Simulation summary

a Pourbaix diagram (r2SCAN, with tabulated energies of ions and oxides) gives hexagonal SnFe (pH: 7) a Pourbaix decomposition energy at pH 7 and 0 V of 0.52 eV/atom, a mole fraction of constituent elements other than O and H leached or evolved as gas at 0 V, pH 7 of 50 % and a volume of oxygen-bearing solid decomposition products relative to the original volume at 0 V and pH 7 of 1.0.